formula & space group & system & functional & remark & result & experiment \\
\hline
triclinic ordered SrSe$_{0.5}$S$_{2.5}$ & No. 1 & - & DFT (LDA) & doubtful: it includes the strain energy of another functional's geometry & E$_{mix}$ (ref. SrSe$_3$ and SrS$_3$, both Pc) -1.381 meV/atom & - \\
orthorhombic SrS$_3$ (strontium trisulfide) & No. 41 & fixed BaS$_3$ cell & SOGGA & - & lowest optical-branch frequency at the BZ center (negative for an imaginary mode) 36.59 cm^-1 & - \\
rhombohedral BaCO$_3$ (barium carbonate) & No. 160 & ε$_{biax}$ = -0.5% in the (0001) plane & hybrid DFT (HSE06) & - & unit-cell parameter a 5.309 angstrom; c lattice constant 9.365 angstrom; crystallographic density D$_x$ 4.301 g cm⁻³; mean NN distance 1.576 angstrom; shortest Ba nearest-neighbour distance 2.732 angstrom; maximum distance from Ba to its first-shell neighbors 2.864 angstrom & unstrained BaCO3 (Pnma): density = 4.3 g/cm³ (288 K) \\
tetragonal Cu$_3$AsS$_4$ & No. 121 & - & hybrid DFT (HSE06) & without LO-TO splitting & ω$_{max}$(Γ) 379 cm^-1 & - \\
Na2TeCl2Br4 & I4/m & - & rMGGAC & - & effective mass of electrons 1.14 m_0 & - \\
monoclinic gallium(III) oxide & - & - & DFT (LDA) & - & theoretical E$_g$ 2.56 eV & band gap = 4.6 eV (beta, monoclinic, powder, 300 K, diffuse reflectance) \\
AgLaZnIn2 & I-4m2 & - & hybrid DFT (HSE06) & - & density of states N(E) averaged over approximately E$_F$ ± 0.2 eV 0.353 states/eV per atom & - \\
monoclinic Hf$_2$SnS$_4$Se$_2$ & No. 8 & - & r2SCAN+D3(BJ) & - & volume per atom 23.9 Å³ per atom & - \\
monoclinic Rb$_4$RuO$_4$ & No. 12 & +2.25% [100]/[010] shear strain & DFT (r2SCAN) & - & maximum local spin moment 1.128 μ_B; E$_{strain}$ 0.274 meV/atom; shearing stress 0.182 GPa & - \\
Pb2TiHfO6 & P4mm & - & MACE-MPA-0 (machine-learned potential) & - & volume per atom 13.8 Å³ per atom & - \\
CsRbCaCl4 & I4mm & -2.4% biaxial strain in the (001) plane & DFT (r2SCAN) & - & lowest optical-branch frequency at the BZ center (negative for an imaginary mode) 38.23 cm^-1; ⟨ε$_∞$⟩ 2.465; long-wavelength index of refraction (isotropic average) 1.570; signed birefringence (n$_ε$ − n$_ω$) -0.004 & - \\
monoclinic ordered Na$_{0.5}$Li$_{0.5}$AuPbTe$_2$ & No. 3 & uniaxial [100] strain of -1% & TASK & - & theoretical min. direct gap 2.392 eV & - \\
BeZn3Te4 & P-43m & +1.5% biaxial strain in the (111) plane & DFT (PBEsol) & - & E$_{strain}$ 3.852 meV/atom; average in-plane normal stress (+ tensile, − compressive) 1.604 GPa & - \\
cubic CuV$_2$O$_4$ & No. 227 & - & DFT (LDA) & not the ground state & density of states N(E) averaged over approximately E$_F$ ± 0.4 eV 0.804 states/eV per atom; near-E$_F$ spin polarization 69.82 %; maximum local spin moment 1.478 μ_B & - \\
orthorhombic LaInSe$_3$ & No. 62 & - & r2SCAN+SOC & - & theoretical min. direct gap 1.185 eV & - \\
CaGeO3 perovskite & Pnma & - & DFT (r2SCAN) & - & static dielectric constant 18.1 & static permittivity = 25 (perovskite, approximate, decompressed high-pressure phase, infrared reflectivity) \\